Simulation summary

GGA-PBEsol predicts that the (100) surface of Sc2AlN3 (Cmc21) (5.3 Å film) has an EA of 2.1 eV.

LDA gives a sheet of 3R-WS2 (R3m) (1 layer) an enthalpy of formation of -1.0 eV/atom.

GGA-PBE gives the (100) face of ZrCoH3 (zirconium cobalt hydride) (Cmcm) (5.3-Å-thick slab) a net magnetization of 0.1 μ_B/atom.

GGA-PBE predicts that In-site Cd (Cd_In) (site 2 of 4) in In4AlAs5 (R3m) (8.33% Cd-doped) has an a-axis lattice constant of 4.308 Å, a lattice parameter c of 52.72 Å, a mean dopant-site bond length (CN = 4) of 2.646 Å and an atomic volume change ΔΩ/Ω0 of -0.357 %.

GGA-PBEsol gives Al substituting for Zn (site 2 of 2) in 4H-ZnS (P63mc) (under +1.6% of biaxial strain in the (0001) plane, 1 in 16) a substitution energy of 1.0 eV.

LDA predicts that TiAl2 (Cmmm) has a mean atomic volume of 15 Å³/atom. Experiment gives it a volume of 16.09 Å³/atom (diffraction).

PET-OMat-S (machine-learned potential) gives SrHfBi2Sb4 (P4/mmm) a c11 of 70.91 GPa, a c12 of 50.54 GPa, a c13 of 44.31 GPa, a c33 of 69.74 GPa, a c44 of 12.01 GPa and a maximum zone-centre phonon frequency ω_max of the modelled cell of 110.3 cm⁻¹.

MACE-MPA-0 (machine-learned potential) predicts that a neutral Sc vacancy (V_Sc) in ScGaN2 (R-3m) (vs. pure elements, 28 atoms/cell) has a formation energy E_f of 5.0 eV.

LDA predicts that GeSi3C3Sn (P3m1) has an enthalpy of formation of 0.4 eV/atom.

HSE06@PBE predicts that the (010) surface of Ga3AlN2P2 (Cm) (8.8 Å film) has a computed Eg (direct) of 2.451 eV.

HSEsol predicts that MgZnCdO3 (Cm) (remark: doubtful: it includes the strain energy of another functional's geometry) has a MgZn2O3–MgCd2O3 mixing energy (Cm endmembers as reference) of 1.607 meV per atom.

GGA-PBEsol gives alpha-lithium aluminate (R-3m) a mean atomic volume of 8 Å³/atom. As measured, LiAlO2 (P41212) has a volume of 10.52 Å³/atom (diffraction).

r²SCAN gives a neutral Ti vacancy (V_Ti) in ZrTi3N4 (Pm-3m) (vs. pure elements, 32 atoms/cell) a formation energy E_f of 3.0 eV.

GGA-PBE gives the (100) surface of PtNiSi2 (Pmn21) (10.6 Å film) a WF of 4.9 eV.

PET-OMat-S (machine-learned potential) gives the (100) face of TaMo (Cmmm) (6.4-Å-thick slab) a surface formation energy of 3.1 J/m².

r2SCAN+D3(BJ) predicts that a neutral Si vacancy in ScYSi2O7 (C2) (33-atom cell, from the pure elements) (remark: doubtful: it includes the strain energy of another functional's geometry) has a formation energy E_f of 15.9 eV.